Calculated properties

Calculations on SrMgO2 (P4/nmm) with DD-RSH-CAM yield a theoretical minimum vertical band gap of 6.628 eV. Calculations on ZrGe2S2Se4 (C2) with rev-vdW-DF2 (remark: doubtful: it includes the strain energy of another functional's geometry) yield an E_f of -0.52 eV/atom. Calculations on silicon carbide (C2/m) with DFT-r2SCAN yield a theoretical bandgap of 0.56 eV. As measured, SiC (4H polytype, P63mc) has a band gap of 3.26 eV. With DFT-HSE06, we obtain for CuZn2GaTe4 (I-42m) (-0.8% (100) biaxial strain) a theoretical minimum vertical band gap of 1.702 eV, a strain energy of 0.787 meV per atom and a mean in-plane normal stress in the tension-positive convention of -0.566 GPa. With MACE-MPA-0 (machine-learned potential), we obtain for Au2ZnSb (R3m) (remark: without LO-TO splitting) a highest-frequency Γ mode without LO–TO splitting of 136 1/cm. With GW (G₀W₀@r²SCAN), we obtain for ordered Al0.75In0.25N (P-43m) a theoretical bandgap of 4.14 eV. With AM05, we obtain for diiron boride (C2/m) an average DOS within approximately ±0.2 eV of the Fermi level of 0.720 states/eV per atom, a spin polarization P close to the Fermi level of -33.35 % and a largest atomic spin magnetic moment of 1.983 Bohr magnetons. Experiment gives Fe2B (tetragonal CuAl2-type, I4/mcm) an ordered moment of 1.9 μB (for Fe). With HISS, we obtain for TiAgF6 (P-1) (+1.5% (001) biaxial strain) a lowest zone-center optical phonon frequency (negative if imaginary) of 29.95 1/cm. With vdW-DF-C09, we obtain for In7P2AsSb4 (R3m) (remark: doubtful: it includes the strain energy of another functional's geometry) an E_f of -0.05 eV/atom. With DFT (LDA), we obtain for BaSrSi (F-43m) a bulk modulus K of 26 GPa. Calculations on ScHfPtZn (P4mm) with DFT-r2SCAN yield an isotropically averaged Drude plasma energy of 3.840 eV, a basal-plane Drude plasma energy ħω_p of 4.242 eV, an ω_p ∥ c of 2.871 eV, an orientation-averaged ρλ product of 17.42 10⁻¹⁶ Ω m², a ρλ perpendicular to the c-axis of 14.79 10⁻¹⁶ Ω m² and a ρλ along the c-axis of 27.07 10⁻¹⁶ Ω m². Calculations on ordered AlAs0.75Sb0.25 (Pmm2) (+1% (001) biaxial strain) with PET-OMAD-S (machine-learned potential) yield a volume of 24.6 Å^3/atom. Calculations on K2TiBr4Cl2 (I4/mmm) with optB88-vdW yield a lowest zone-center optical phonon frequency (negative if imaginary) of -38.68 1/cm. With DFT-PBEsol, we obtain for Ag2CdSiS4 (Pmn21) (-0.8% biaxial strain in the (010) plane) (remark: without LO-TO splitting) a highest-frequency Γ mode without LO–TO splitting of 515 1/cm. Calculations on MgCoO2 (P4/mmm) with DFT (LDA) (remark: not the ground state; doubtful) yield a volume of 8.7 Å^3/atom. Calculations on Mg2LuAg (F-43m) (at the lattice parameters of Mg2LaAg) with DFT-PBEsol yield a ρ(300 K) of 26.0 μΩ cm. Calculations on Ti2V2N3 (C2/m) with MACE-MPA-0 (machine-learned potential) yield a VRH shear modulus G of 103.6 GPa, a polycrystalline Young's modulus (Hill) of 267.1 GPa, a ν_H of 0.289, a longitudinal wave velocity of the polycrystalline aggregate of 7.893 km s⁻¹, a polycrystalline transverse sound velocity of 4.296 km s⁻¹ and a Debye temperature Θ_D from the average sound velocity of 659.4 K. With SevenNet-0 (machine-learned potential), we obtain for Cs3SO4Br (P-43m) (remark: without LO-TO splitting) a highest-frequency Γ mode without LO–TO splitting of 975 1/cm. With vdW-DF-C09, we obtain for IrNi2GaB (P4/mmm) an average DOS within approximately ±0.2 eV of the Fermi level of 0.535 states/eV per atom. With HLE17, we obtain for Al3PAs2 (P3m1) a harmonic mean of the directional hole effective masses of 0.337 m_0. Calculations on NiNO2F6 (Cmmm) (under 1.5 GPa) with HSE06+D3(BJ) (remark: without LO-TO splitting) yield a highest-frequency Γ mode without LO–TO splitting of 2513 1/cm. With vdW-DF3-opt2, we obtain for Sc3SnO (Pm-3m) a theoretical bandgap of 0.00 eV. With HISS, we obtain for Pd2Ag2Zn (I4/mmm) a volume of 15.7 Å^3/atom. With r²SCAN+D3(BJ), we obtain for MgAl2Se4 (I-42m) a volume of 24.7 Å^3/atom.